Compound; Space group; Case; experiment; Method; Remark; Result
IrCo2NiAl4; #25; -; -; DFT-LDA; -; "density of states within about 0.2 eV of the Fermi energy 0.570 states/eV per atom; maximum spin magnetic moment on a single atom 0.004 Bohr magnetons"
HfTi2VSi4; #25; at p = 4 GPa; -; r2SCAN meta-GGA; -; density of states within about 0.2 eV of the Fermi energy 0.465 states/eV per atom
CaCuP; #194; (0001) biaxial strain, ε = +1.5%; -; DFT (PBEsol); -; "density of states within about 0.2 eV of the Fermi energy 0.054 states/eV per atom; strain energy 5.079 meV/atom; average in-plane stress (tensile positive) 3.082 GPa"
HfCrN; #65; shear strain of +2.25% between the [100] and [001] directions; -; DFT (PBE); -; "density of states within about 0.2 eV of the Fermi energy 0.823 states/eV per atom; spin polarisation in the vicinity of the Fermi level 9.86 %; maximum spin magnetic moment on a single atom 0.771 Bohr magnetons; strain energy 2.156 meV/atom; τ_shear 2.450 GPa"
Ag2CuIn; #25; -; -; DFT (PBEsol); -; "density of states within about 0.2 eV of the Fermi energy 0.309 states/eV per atom; GH 26.58 GPa; polycrystalline Young's modulus (Hill) 73.89 GPa; isotropic Poisson ratio (VRH) 0.390; longitudinal wave velocity of the polycrystalline aggregate 3.846 km/s; polycrystalline transverse sound velocity 1.635 km/s"
ZrWS4; P2/m; -; -; optB88-vdW; -; density of states within about 0.2 eV of the Fermi energy 0.587 states/eV per atom
Ag2Cu3Al3; #12; -; -; r2SCAN meta-GGA; -; density of states within about 0.2 eV of the Fermi energy 0.216 states/eV per atom
Cu3Au-type Pt3In; -; -; -; revPBE; -; "density of states within about 0.2 eV of the Fermi energy 0.792 states/eV per atom; mean carrier speed at the Fermi energy 3.808 10⁵ m/s"
Co2NCl; #156; fixed Co2NBr cell; -; DFT (PBEsol); doubtful; "density of states within about 0.2 eV of the Fermi energy 1.089 states/eV per atom; mean carrier speed at the Fermi energy 1.306 10⁵ m/s; spin polarisation in the vicinity of the Fermi level -25.86 %; maximum spin magnetic moment on a single atom 1.714 Bohr magnetons"
NaSn2As2; R-3m; +1% biaxial strain in the (0001) plane, other dimensions held; -; r²SCAN+D3(BJ); -; density of states within about 0.2 eV of the Fermi energy 0.306 states/eV per atom
RbCuAlN2; P-4m2; +1% biaxial strain in the (001) plane; -; PW91; doubtful: the run may have ended in a false, metastable or unconverged electronic or spin state; "density of states within about 0.2 eV of the Fermi energy 0.650 states/eV per atom; maximum spin magnetic moment on a single atom 0.000 Bohr magnetons"
FeO; P42/mmc; -; FeO (Fm-3m): ordered moment 4.03 μB (for Fe, for the composition Fe₀.₉₉O, at 8 K, by neutron diffraction, on a powder); DFT (PBEsol); not the ground state; "density of states within about 0.2 eV of the Fermi energy 0.956 states/eV per atom; spin polarisation in the vicinity of the Fermi level -64.92 %; maximum spin magnetic moment on a single atom 2.068 Bohr magnetons"
LiCaIn2; #216; -; -; DFT (PBEsol); -; "density of states within about 0.2 eV of the Fermi energy 0.553 states/eV per atom; mean carrier speed at the Fermi energy 5.768 10⁵ m/s"
NbWS4; -; two-dimensional crystal; -; DFT (PBEsol); -; density of states within about 0.2 eV of the Fermi energy 0.452 states/eV per atom
ordered Au3Sn0.5Ge0.5; #25; -; -; DFT (PBE); -; density of states within about 0.2 eV of the Fermi energy 0.285 states/eV per atom
L12 Fe3Pt; Pm-3m; -1% uniaxial strain along [001]; unstrained Fe3Pt (Pm-3m): ordered moment 2.7 μB (for Fe); DFT-LDA; -; "density of states within about 0.2 eV of the Fermi energy 1.391 states/eV per atom; spin polarisation in the vicinity of the Fermi level -10.25 %; maximum spin magnetic moment on a single atom 2.370 Bohr magnetons"